PBE predicts that zirconia (ZrO₂) in P4₂/nmc (+3% biaxial strain parallel to (001), zero out-of-plane strain) has a lowest optical phonon at the zone centre (negative if imaginary) of -58.50 cm⁻¹, a mean electronic relative permittivity of 5.538, a long-wavelength refractive index (mean over directions) of 2.353 and a birefringence (extraordinary less ordinary index) of -0.234. Measurements on ZrO2 (tetragonal, P42/nmc) find a refractive index of 2.05 (film, visible region, approximate). Measurements on unstrained ZrO2 (baddeleyite, P21/c) find a size of the birefringence of 0.07 (single crystal, at 589 nm). Measurements on unstrained ZrO2 (tetragonal, P42/nmc) find an electronic permittivity of 4.9 (average over directions).
HSE06@PBE gives In4Te2SeS in P3m1 (P3m1 order with 12% unlike pairs) a theoretical band gap of 0.49 eV.
PBE+D3(BJ) predicts that Pt₂S₆Sn in P-3m1 (+2% biaxial strain parallel to (0001), zero out-of-plane strain) has an energy relative to the unstrained cell of 10.64 meV/atom and a mean in-plane stress, positive in tension of 4.378 GPa.
PBEsol predicts that MnP-type nickel germanide (biaxially strained by -1.6% in the (100) plane) has a lattice constant a of 5.417 Å, a lattice constant b of 3.387 Å, a lattice constant c of 5.642 Å, a density of 8.426 g/cm³, a mean distance to the nearest neighbour of 2.323 Å and a shortest distance from Ge to its first shell of neighbours of 2.323 Å. In experiments on NiGe (Pnma), a = 5.381, b = 3.428, c = 5.811 Å (diffraction, on the paper's own axes).
PBEsol gives ZrPt3Si3Ge in Pm (+2% biaxial strain in the (001) plane, other dimensions held) a density of states within about 0.2 eV of the Fermi level of 0.445 states/eV per atom, an energy relative to the unstrained cell of 12.87 meV/atom and a mean in-plane stress, positive in tension of 6.359 GPa.
MACE-MPA-0 (machine-learned potential) predicts that Nb₃P₄Ta in R-3m has a volume of 15.1 Å³/atom.
PBE gives indium(I) bromide (InBr) in Cmcm (-1% uniaxial strain parallel to [100]) a theoretical band gap of 1.10 eV. In experiments on unstrained InBr (Cmcm), the band gap is 2.13 eV (single crystal, 2 K, wavelength-modulated absorption).
PET-MAD-S 1.6+D3(BJ) (machine-learned potential) gives AlGa₂P₃ in P3m1 a shear modulus (Hill average) of 49.10 GPa, a Young's modulus (Hill average) of 122.8 GPa, an elastic constant C11 of 157.5 GPa, an elastic constant C12 of 49.21 GPa, an elastic constant C13 of 39.04 GPa and an elastic constant C33 of 169.0 GPa.
PBE predicts that yttrium oxyorthogermanate (Y₂GeO₅) in C2/c (biaxially strained by +0.8% in the (001) plane) has an electron effective mass of 0.47 m_e.
PBEsol gives a sheet of Sc4COCl4 (+3% biaxial strain in its plane) a mean distance to the nearest neighbour of 2.397 Å, a height between the outermost atoms of 5.630 Å, a shortest distance from Sc to its first shell of neighbours of 2.262 Å and a longest distance from Sc to its first shell of neighbours of 2.590 Å.
PBEsol predicts that AlAsIn₃P₃ in P3m1 has a lowest optical phonon at the zone centre (negative if imaginary) of 39.55 cm⁻¹.
PET-OMat-S (machine-learned potential) predicts that Pb₅Se₆Sn in P2/m (biaxially strained by +1.6% in the (010) plane) has an energy relative to the unstrained cell of 3.649 meV/atom and a mean in-plane stress, positive in tension of 1.197 GPa.